DFT results

In experiments on unstrained Cu2S (P43212), the volume is 15.02 Å³/atom (diffraction).
Q: What does r2SCAN give for Cu2S in No. 224 (-3% biaxial strain parallel to (001))?
A: The average volume per atom is 20 Å3/atom.

Task: estimate the r2SCAN result for Al4Sb3P in P-43m.
Answer: formation energy -0.3 eV/atom

Q: What does RPBE give for Ba2Sn in No. 62 (uniaxial strain ∥ [001]: +1.5%)?
A: The energy relative to the unstrained structure is 0.916 meV/atom and the uniaxial normal stress (compression negative) is 0.417 GPa.

Q: What does PBE give for Hf2S in No. 194 (P = 8 GPa)?
A: The lowest optical-branch frequency at the BZ center (negative for an imaginary mode) is 78.43 cm⁻¹.